Calculated properties

Q: What does PBEsol give for wurtzite InN (space group P63mc) (+4.5% biaxial strain in the (0001) plane)?
A: The bulk modulus K is 102 GPa.
When unstrained InN (wurtzite, P63mc) is measured, the bulk modulus is 144 GPa (X-ray diffraction).

Q: What does PET-OMAD-S (machine-learned potential) give for NiAsSe (space group P213)?
A: The bulk modulus K is 112 GPa.

Task: estimate the PBEsol result for ordered In₀.₅Al₀.₅N (space group R3m) (biaxial ε_∥ = -3%, (0001) plane).
Answer: bulk modulus K 191 GPa

Task: estimate the PET-OMAD-S (machine-learned potential) result for rock-salt NaBr (space group Fm-3m).
Answer: bulk modulus K 21 GPa
Experiment gives it a bulk modulus of 19.9 GPa (NaCl structure, 298 K, adiabatic).

Q: What does PBEsol give for Zr2TaNbN4 (space group P-6m2)?
A: The bulk modulus K is 304 GPa.

Task: estimate the PBE result for B4 MgSe.
Answer: bulk modulus K 45 GPa
Measurements on MgSe (Fm-3m) find a bulk modulus of 62.8 GPa (powder, energy-dispersive X-ray diffraction under pressure).

Task: estimate the PBEsol result for BN (space group F-43m) (6 GPa).
Answer: bulk modulus K 407 GPa
As measured, BN (zinc blende, F-43m) at ambient pressure has a bulk modulus of 400 GPa (Brillouin scattering).

Q: What does PBEsol give for CrSi₂ (space group P6₄22)?
A: The bulk modulus K is 211 GPa.
Experiment gives it a bulk modulus of 172 GPa (single crystal).

Q: What does PBEsol give for CaGaSiH (space group P3m1)?
A: The bulk modulus K is 59 GPa.

Q: What does PBEsol give for GeSi3 (space group P-4m2) (+2.4% biaxial strain in the (110) plane)?
A: The bulk modulus K is 77 GPa.

Q: What does PET-OMAD-S (machine-learned potential) give for In2AlP3 (space group Imm2)?
A: The bulk modulus K is 70 GPa.

Q: What does PBEsol give for NiRhAl₂ (space group P4/mmm)?
A: The bulk modulus K is 190 GPa.

Task: estimate the PBEsol result for ordered MoGe₀.₅Si₀.₅ (space group Fm-3m).
Answer: bulk modulus K 217 GPa

Task: estimate the PBEsol result for AlGaP2 (space group P-4m2).
Answer: bulk modulus K 86 GPa

Q: What does PBEsol give for δ-HAlO₂ (space group Pmn2₁)?
A: The bulk modulus K is 179 GPa.
As measured, it has a bulk modulus of 152 GPa (powder, static compression).

Task: estimate the PBEsol result for AlB2-type VB2 (space group P6/mmm) (at 5 GPa).
Answer: bulk modulus K 319 GPa
Experimentally, VB2 (P6/mmm) at ambient pressure has a bulk modulus of 322 GPa.

Q: What does MACE-MPA-0 (machine-learned potential) give for TaMo₃N₄ (space group P-6m2)?
A: The bulk modulus K is 392 GPa.

Q: What does PET-OMAD-S (machine-learned potential) give for alpha-quartz SiO₂?
A: The bulk modulus K is 34 GPa.
In the lab, SiO2 (P3221) shows a bulk modulus of 37 GPa (α-quartz).

Q: What does PBEsol give for β-SiC (uniaxial [110] strain of -1.6%)?
A: The bulk modulus K is 232 GPa.
Experiment gives unstrained SiC (β (cubic), F-43m) a bulk modulus of 224 GPa.

Task: estimate the LDA result for rock-salt RbCl (space group Fm-3m).
Answer: bulk modulus K 22 GPa
In experiments on RbCl (Fm-3m), the bulk modulus is 15.6 GPa (NaCl structure, 298 K, adiabatic).

Q: What does PET-OMAD-S (machine-learned potential) give for Ga2BP3 (space group P3m1)?
A: The bulk modulus K is 98 GPa.

Q: What does r2SCAN give for TiWC (space group P3m1)?
A: The bulk modulus K is 257 GPa.

Task: estimate the PBEsol result for cubic Rb₂Se.
Answer: bulk modulus K 15 GPa

Task: estimate the PBEsol result for otavite (CdCO₃) (space group R-3c).
Answer: bulk modulus K 103 GPa
Experiment gives it a bulk modulus of 97 GPa.

Q: What does PET-OMAD-S (machine-learned potential) give for CdZn₂Se₃ (space group I-4m2)?
A: The bulk modulus K is 58 GPa.

Task: estimate the MACE-MPA-0 (machine-learned potential) result for NiCuIn (space group I4mm).
Answer: bulk modulus K 117 GPa

Q: What does SevenNet-0 (machine-learned potential) give for Ag₂InGe (space group P4/mmm)?
A: The bulk modulus K is 72 GPa.

Task: estimate the PET-OMAD-S (machine-learned potential) result for calcite LuBO₃ (space group R-3c).
Answer: bulk modulus K 110 GPa

Q: What does PBEsol give for ordered Si₀.₇₅Ge₀.₂₅O₂ (space group Immm)?
A: The bulk modulus K is 276 GPa.

Task: estimate the LDA result for α-CaF₂.
Answer: bulk modulus K 102 GPa
When it is measured, the bulk modulus is 86.3 GPa (isothermal).

Task: estimate the SevenNet-l3i5+D3(BJ) (machine-learned potential) result for SrMg₃O₄ (space group Pm-3m).
Answer: bulk modulus K 117 GPa

Q: What does PBEsol give for CoRuAl₂ (space group P4/mmm) (superlattice period 1 + 1)?
A: The bulk modulus K is 203 GPa.